Computed values

| Crystal | Symmetry | Case | expt. | Theory | Result |
|---|---|---|---|---|---|
| orthorhombic beryllium silicon nitride | - | -1.5% equibiaxial strain in (001) | - | HSE06+BSE | n_BSE(589 nm) 2.143 |
| Zr5S4 | I4/m | +1.5% biaxial strain in the (001) plane | - | WC | average DOS within approximately ±0.2 eV of the Fermi level 0.746 states/eV per atom |
| molybdenum diselenide | P-6m2 | - | MoSe2 (P-6m2): optical gap = 1.64 eV (film, 1 layer, 12 K, micro-photoluminescence) | mTASK | computed band gap Eg 1.74 eV |
| PbMnSc | P4/nmm | - | - | r2SCAN | average DOS within approximately ±0.2 eV of the Fermi level 0.438 states/eV per atom; spin polarisation near the Fermi level -47.91 %; highest spin moment of any atom 4.144 Bohr magnetons |
| MnCo3Ni2 | Amm2 | - | - | PBEsol | crystal density 9.435 g/cm^3; average nearest-neighbor distance ⟨dNN⟩ 2.414 Å; lattice parameter a 3.930 Å; lattice constant b 2.446 Å; length of lattice vector c 12.79 Å; average Mn-site bond length (12 nearest neighbors) 2.430 Å |
| Mg2PbF6 | P-31m | - | - | PBEsol | enthalpy of formation -3.13 eV per atom |
| Mo4TeS7 | R3m | - | - | rev-vdW-DF2 | enthalpy of formation -0.93 eV per atom |
| ZnSr2N2O8 | C2/m | - | - | AM05 | hole effective mass (harmonic mean over directions) 1.686 m_e |
| MgZn3STe3 | Amm2 | +2% uniaxial strain along [100], other dimensions held | - | HSE06 | average nearest-neighbor distance ⟨dNN⟩ 2.574 Å; distance from zinc to the closest atom in its first coordination shell 2.431 Å; distance from Zn to its farthest first-shell neighbor 2.706 Å |
| ZrVCrN3 | P3m1 | under biaxial strain of +1.5% in the (0001) plane, other dimensions fixed | - | PBEsol | average nearest-neighbor distance ⟨dNN⟩ 2.107 Å; distance from vanadium to the closest atom in its first coordination shell 2.080 Å; distance from V to its farthest first-shell neighbor 2.145 Å |
| MgHg2Te3 | P-3m1 | - | - | BEEF-vdW | enthalpy of formation -0.17 eV per atom |
| Co7Mn | Fm-3m | -1% equibiaxial strain in (001) | - | LAK | total magnetic moment per atom 1.97 μ_B/atom |